First-principles data

scheelite-type VGdO4; DFT (r2SCAN); mean atomic volume 12 Å^3/atom [experiment: VGdO4 (I41/amd): volume = 13.86 Å³/atom (293 K, diffraction)]
Ba8Nb15SbO48 in Cm; r²SCANh; formation energy per atom -3.0 eV atom⁻¹
orthorhombic AuLi3S2(010) surface in Ibam; r²SCAN+rVV10; surface energy γ 0.7 J m⁻²
monoclinic MoLuO4 in P2/c, spin-paired calculation; DFT (r2SCAN); formation energy per atom -2.8 eV atom⁻¹